First-principles data

With SCAN, we obtain for MgBe$_{2}$S$_{3}$ (space group Cc, monoclinic) an optical absorption threshold at 10 per micron of 5.415 eV, a reflectance R at λ = 589 nm of 15.08 %, a refractive index n (λ = 589 nm) of 2.270, an extinction coefficient at 589 nm of 0.000, a refractive index n (λ = 193 nm) of 3.665 and an extinction coefficient at 193 nm of 1.068. With TASK, we obtain for SiSn (space group P3m1) an optical absorption threshold at 10 per micron of 2.253 eV, a reflectance R at λ = 589 nm of 38.26 %, a refractive index n (λ = 589 nm) of 4.218, an extinction coefficient at 589 nm of 0.314, a refractive index n (λ = 193 nm) of 0.977 and an extinction coefficient at 193 nm of 2.599. Calculations on Cs$_{2}$MgCdAg$_{2}$S$_{4}$ (space group C222, orthorhombic) with HSE yield an optical absorption threshold at 10 per micron of 4.173 eV, a reflectance R at λ = 589 nm of 12.93 %, a refractive index n (λ = 589 nm) of 2.123, an extinction coefficient at 589 nm of 0.000, a refractive index n (λ = 193 nm) of 2.000 and an extinction coefficient at 193 nm of 1.340. Calculations on NiIn2O4 (space group Imma) with r²SCAN yield an optical absorption threshold at 10 per micron of 2.613 eV, a reflectance R at λ = 589 nm of 16.71 %, a refractive index n (λ = 589 nm) of 2.378, an extinction coefficient at 589 nm of 0.100, a refractive index n (λ = 193 nm) of 1.681 and an extinction coefficient at 193 nm of 0.823. With GGA-PBEsol, we obtain for LaBi2O4Cl (space group P4/mmm) (-0.5% biaxial strain in the (001) plane) an optical absorption threshold at 10 per micron of 3.466 eV, a reflectance R at λ = 589 nm of 20.68 %, a refractive index n (λ = 589 nm) of 2.665, an extinction coefficient at 589 nm of 0.081, a refractive index n (λ = 193 nm) of 1.827 and an extinction coefficient at 193 nm of 2.026. Calculations on LiCa2AgCl6 (space group R3) (at 0.5 GPa) with r²SCAN yield an optical absorption threshold at 10 per micron of 5.671 eV, a reflectance R at λ = 589 nm of 8.216 %, a refractive index n (λ = 589 nm) of 1.804, an extinction coefficient at 589 nm of 0.000, a refractive index n (λ = 193 nm) of 2.212 and an extinction coefficient at 193 nm of 0.260. Calculations on BaSrO4 (space group C2/m) (at 16 GPa) with GW (G0W0@HSE06) yield an optical absorption threshold at 10 per micron of 8.957 eV, a reflectance R at λ = 589 nm of 9.081 %, a refractive index n (λ = 589 nm) of 1.863, an extinction coefficient at 589 nm of 0.000, a refractive index n (λ = 193 nm) of 2.116 and an extinction coefficient at 193 nm of 0.034. Calculations on Hf$_{4}$O$_{4}$TeS$_{3}$ (space group I4mm, tetragonal) with rev-vdW-DF2 yield an optical absorption threshold at 10 per micron of 2.434 eV, a reflectance R at λ = 589 nm of 30.42 %, a refractive index n (λ = 589 nm) of 3.449, an extinction coefficient at 589 nm of 0.183, a refractive index n (λ = 193 nm) of 1.990 and an extinction coefficient at 193 nm of 1.808. With DD-RSH-CAM, we obtain for Cs$_{4}$BiPO$_{5}$ (space group Cm, monoclinic) an optical absorption threshold at 10 per micron of 3.789 eV, a reflectance R at λ = 589 nm of 8.808 %, a refractive index n (λ = 589 nm) of 1.844, an extinction coefficient at 589 nm of 0.000, a refractive index n (λ = 193 nm) of 2.005 and an extinction coefficient at 193 nm of 0.598. Calculations on SO$_{3}$ (space group P2$_{1}$/c, monoclinic) (shear strain of +6.75% between the [001] and [010] directions) with r2SCAN+D3(BJ) yield an optical absorption threshold at 10 per micron of 7.161 eV, a reflectance R at λ = 589 nm of 6.671 %, a refractive index n (λ = 589 nm) of 1.696, an extinction coefficient at 589 nm of 0.000, a refractive index n (λ = 193 nm) of 2.013 and an extinction coefficient at 193 nm of 0.001. With GGA-PBEsol, we obtain for Au2ZnSiS2Te2 (space group C2) an optical absorption threshold at 10 per micron of 1.651 eV, a reflectance R at λ = 589 nm of 36.90 %, a refractive index n (λ = 589 nm) of 3.930, an extinction coefficient at 589 nm of 0.780, a refractive index n (λ = 193 nm) of 1.620 and an extinction coefficient at 193 nm of 2.053. Calculations on Mg$_{4}$HfSiO$_{8}$ (space group P3m1, trigonal) with HSE yield an optical absorption threshold at 10 per micron of 7.449 eV, a reflectance R at λ = 589 nm of 6.579 %, a refractive index n (λ = 589 nm) of 1.690, an extinction coefficient at 589 nm of 0.000, a refractive index n (λ = 193 nm) of 1.957 and an extinction coefficient at 193 nm of 0.043. With RS-DDH, we obtain for AlAsSiS (space group P3m1, trigonal) (-0.5% biaxial strain parallel to (0001)) an optical absorption threshold at 10 per micron of 3.286 eV, a reflectance R at λ = 589 nm of 23.93 %, a refractive index n (λ = 589 nm) of 2.916, an extinction coefficient at 589 nm of 0.000, a refractive index n (λ = 193 nm) of 2.210 and an extinction coefficient at 193 nm of 2.018. Calculations on Rb2GeBr3Cl2I (space group P1) with PBE0 yield an optical absorption threshold at 10 per micron of 1.950 eV, a reflectance R at λ = 589 nm of 19.23 %, a refractive index n (λ = 589 nm) of 2.283, an extinction coefficient at 589 nm of 0.727, a refractive index n (λ = 193 nm) of 2.639 and an extinction coefficient at 193 nm of 0.901. Calculations on MgLa$_{2}$HfO$_{6}$ (space group R3, rhombohedral) (at the lattice parameters of MgY$_{2}$HfO$_{6}$) with GGA-PBEsol yield an optical absorption threshold at 10 per micron of 4.942 eV, a reflectance R at λ = 589 nm of 15.29 %, a refractive index n (λ = 589 nm) of 2.284, an extinction coefficient at 589 nm of 0.000, a refractive index n (λ = 193 nm) of 2.440 and an extinction coefficient at 193 nm of 1.022. With GGA-PBEsol, we obtain for CdZn$_{3}$O$_{4}$ (space group R-3m, rhombohedral) (-2% biaxial strain parallel to (0001)) an optical absorption threshold at 10 per micron of 2.593 eV, a reflectance R at λ = 589 nm of 21.20 %, a refractive index n (λ = 589 nm) of 2.669, an extinction coefficient at 589 nm of 0.294, a refractive index n (λ = 193 nm) of 2.177 and an extinction coefficient at 193 nm of 0.825. Calculations on CuGa$_{2}$PSe$_{2}$ (space group I-4m2, tetragonal) (at the lattice parameters of CuGa$_{2}$AsSe$_{2}$) with r²SCAN yield an optical absorption threshold at 10 per micron of 1.722 eV, a reflectance R at λ = 589 nm of 28.91 %, a refractive index n (λ = 589 nm) of 3.163, an extinction coefficient at 589 nm of 0.682, a refractive index n (λ = 193 nm) of 2.134 and an extinction coefficient at 193 nm of 2.269. With HSE06+D3, we obtain for C2N2S (space group Cmce) an optical absorption threshold at 10 per micron of 6.324 eV, a reflectance R at λ = 589 nm of 6.132 %, a refractive index n (λ = 589 nm) of 1.658, an extinction coefficient at 589 nm of 0.000, a refractive index n (λ = 193 nm) of 2.280 and an extinction coefficient at 193 nm of 0.193. Calculations on MgZnC (space group P42/mmc) with mBJ yield an optical absorption threshold at 10 per micron of 2.306 eV, a reflectance R at λ = 589 nm of 29.24 %, a refractive index n (λ = 589 nm) of 3.312, an extinction coefficient at 589 nm of 0.360, a refractive index n (λ = 193 nm) of 2.012 and an extinction coefficient at 193 nm of 2.027. Calculations on NaBi$_{2}$S$_{3}$F (space group P2$_{1}$/m, monoclinic) with GGA-PBEsol yield an optical absorption threshold at 10 per micron of 2.201 eV, a reflectance R at λ = 589 nm of 37.66 %, a refractive index n (λ = 589 nm) of 4.147, an extinction coefficient at 589 nm of 0.347, a refractive index n (λ = 193 nm) of 1.025 and an extinction coefficient at 193 nm of 1.634. Calculations on MgTe (space group F-43m, cubic) (ε = -4.5% along [111], all other strain components zero) with TASK yield an optical absorption threshold at 10 per micron of 5.486 eV, a reflectance R at λ = 589 nm of 12.31 %, a refractive index n (λ = 589 nm) of 2.081, an extinction coefficient at 589 nm of 0.000, a refractive index n (λ = 193 nm) of 3.472 and an extinction coefficient at 193 nm of 1.946. Calculations on Sr2ScRuO6 (space group P-1) (using the Sr2LaRuO6 cell parameters) with HSE yield an optical absorption threshold at 10 per micron of 3.358 eV, a reflectance R at λ = 589 nm of 17.96 %, a refractive index n (λ = 589 nm) of 2.471, an extinction coefficient at 589 nm of 0.000, a refractive index n (λ = 193 nm) of 2.409 and an extinction coefficient at 193 nm of 1.004. With GGA-PBEsol, we obtain for Y$_{2}$ScAlN$_{4}$ (space group I-4m2, tetragonal) an optical absorption threshold at 10 per micron of 1.391 eV, a reflectance R at λ = 589 nm of 29.10 %, a refractive index n (λ = 589 nm) of 3.140, an extinction coefficient at 589 nm of 0.760, a refractive index n (λ = 193 nm) of 2.444 and an extinction coefficient at 193 nm of 1.351. With LAK, we obtain for Cs$_{2}$AgSbF$_{6}$ (space group Fm-3m, cubic) an optical absorption threshold at 10 per micron of 3.503 eV, a reflectance R at λ = 589 nm of 8.243 %, a refractive index n (λ = 589 nm) of 1.806, an extinction coefficient at 589 nm of 0.000, a refractive index n (λ = 193 nm) of 1.516 and an extinction coefficient at 193 nm of 0.145. Calculations on Ag$_{2}$CdGeS$_{4}$ (space group Pmn2$_{1}$, orthorhombic) with PBE0 yield an optical absorption threshold at 10 per micron of 3.805 eV, a reflectance R at λ = 589 nm of 17.39 %, a refractive index n (λ = 589 nm) of 2.430, an extinction coefficient at 589 nm of 0.000, a refractive index n (λ = 193 nm) of 2.493 and an extinction coefficient at 193 nm of 1.245. Calculations on SiZrTi$_{2}$O$_{8}$ (space group P422, tetragonal) with r²SCAN yield an optical absorption threshold at 10 per micron of 3.534 eV, a reflectance R at λ = 589 nm of 20.08 %, a refractive index n (λ = 589 nm) of 2.621, an extinction coefficient at 589 nm of 0.083, a refractive index n (λ = 193 nm) of 2.629 and an extinction coefficient at 193 nm of 1.580. Calculations on 2H delafossite YCuO$_{2}$ (-4.5% biaxial strain parallel to (0001)) with MN15-L yield an optical absorption threshold at 10 per micron of 3.042 eV, a reflectance R at λ = 589 nm of 16.59 %, a refractive index n (λ = 589 nm) of 2.375, an extinction coefficient at 589 nm of 0.000, a refractive index n (λ = 193 nm) of 2.110 and an extinction coefficient at 193 nm of 0.459. Calculations on As$_{3}$AuO$_{6}$ (space group C2/m, monoclinic) (at p = 2 GPa) with GGA-PBEsol yield an optical absorption threshold at 10 per micron of 2.812 eV, a reflectance R at λ = 589 nm of 20.82 %, a refractive index n (λ = 589 nm) of 2.655, an extinction coefficient at 589 nm of 0.232, a refractive index n (λ = 193 nm) of 2.060 and an extinction coefficient at 193 nm of 1.023. Calculations on Ca$_{2}$Ga$_{2}$O$_{5}$ (space group Ima2, orthorhombic) with r²SCAN yield an optical absorption threshold at 10 per micron of 4.879 eV, a reflectance R at λ = 589 nm of 10.11 %, a refractive index n (λ = 589 nm) of 1.932, an extinction coefficient at 589 nm of 0.000 and a refractive index n (λ = 193 nm) of 2.346. Calculations on corundum-type Ga$_{2}$O$_{3}$ with GGA-PBEsol yield an optical absorption threshold at 10 per micron of 4.168 eV, a reflectance R at λ = 589 nm of 13.49 %, a refractive index n (λ = 589 nm) of 2.161, an extinction coefficient at 589 nm of 0.000, a refractive index n (λ = 193 nm) of 2.648 and an extinction coefficient at 193 nm of 0.473. Measurements on Ga2O3 (R-3c) find a refractive index of 2.01 (film, 269 nm, at 633 nm, spectroscopic ellipsometry). Calculations on Cu$_{2}$ZnSiSSe$_{3}$ (space group Cm, monoclinic) with LC-ωPBE (remark: doubtful: the result may have an error that comes from the set-up or the analysis) yield an optical absorption threshold at 10 per micron of 6.715 eV. With HSE, we obtain for SrPbHf$_{2}$O$_{6}$ (space group Imm2, orthorhombic) (+1.5% biaxial strain parallel to (100)) an optical absorption threshold at 10 per micron of 5.141 eV, a reflectance R at λ = 589 nm of 12.82 %, a refractive index n (λ = 589 nm) of 2.116, an extinction coefficient at 589 nm of 0.000, a refractive index n (λ = 193 nm) of 2.926 and an extinction coefficient at 193 nm of 0.998.